{"compound": "CrVMoN3", "space_group": "P3m1", "method": "r2SCAN meta-GGA", "calculated band gap [eV]": 0.00}
{"compound": "CoPd2PtNi4", "space_group": "P4/mmm", "method": "HSE06 hybrid DFT", "DOS within ~0.2 eV of E_F [states/eV per atom]": 0.408, "electron spin polarization in an energy window around E_F [%]": -36.82, "largest single-site spin moment (m_max) [μB]": 2.214}
{"compound": "γ-Si3N4", "measured": "band gap 4.8 eV (cubic spinel, powder, soft X-ray absorption and emission spectroscopy)", "method": "r2SCAN0", "calculated band gap [eV]": 5.95}
{"compound": "Fe2CoMn3", "space_group": "P2/m", "method": "CHGNet 0.3.0 (machine-learned potential)", "volume [Å³ per atom]": 10.6}
{"compound": "C4H4I2HgN2", "space_group": "C2/c", "method": "r2SCAN+D3(BJ)", "bulk modulus B [GPa]": 9}
{"compound": "Hf3Ga2", "space_group": "P4/mbm", "system": "under biaxial strain of +3% in the (001) plane", "method": "r2SCAN+SOC", "remark": "doubtful", "strain energy E_s [meV per atom]": 7.047}
{"compound": "YbAu2", "space_group": "P6/mmm", "method": "GGA-PBEsol", "C13 [GPa]": 45.20, "C33 [GPa]": 66.97, "C44 [GPa]": 22.60, "polycrystalline Poisson's ratio ν (Hill average)": 0.393}
{"compound": "Mg5ZnSe3Te3", "space_group": "P3m1", "system": "(11-20) plane strained biaxially by +1.5%, remaining dimensions unchanged", "method": "HSE06 hybrid DFT", "mean nearest-neighbour distance [angstrom]": 2.628, "distance from zinc to the closest atom in its first coordination shell [angstrom]": 2.497, "maximum distance from Zn to its first-shell neighbors [angstrom]": 2.701}
{"compound": "beta-BaB2O4", "method": "GGA-PBEsol", "remark": "without LO-TO splitting", "top zone-centre optical mode [cm⁻¹]": 1519}
{"compound": "Cs2NaLaF6", "space_group": "I4/m", "method": "DD-PBE0", "calculated minimum direct band gap [eV]": 11.76}
{"compound": "WPdNi6", "space_group": "P4/mmm", "method": "AM05", "remark": "doubtful: it includes the strain energy of another functional's geometry", "formation energy [eV per atom]": -0.07}
{"compound": "Pd2CuGe", "space_group": "Pmmn", "system": "fixed Pd2CuSn cell", "method": "GGA-PBEsol", "DOS within ~0.4 eV of E_F [states/eV per atom]": 0.473}
{"compound": "GePb2", "space_group": "P-3m1", "method": "GGA-PBEsol", "formation energy [eV per atom]": 0.18}
{"compound": "VReFe4", "space_group": "F-43m", "method": "PET-OMat-S (machine-learned potential)", "Voigt–Reuss–Hill shear modulus [GPa]": 92.49, "VRH-averaged elastic modulus E [GPa]": 240.2, "C11 [GPa]": 302.3, "C12 [GPa]": 147.0, "C44 [GPa]": 103.9, "polycrystalline Poisson's ratio ν (Hill average)": 0.299}
{"compound": "Cr3GaTiSe8", "space_group": "R3m", "system": "all spins aligned parallel", "method": "r2SCAN meta-GGA", "volume [Å³ per atom]": 21.8}
{"compound": "MgCd2F6", "space_group": "P-31m", "method": "HSE06+BSE", "ground-state direct-exciton binding energy [eV]": 1.451, "lowest optically allowed excitonic transition energy [eV]": 4.981, "BSE refractive index at 589 nm": 1.556}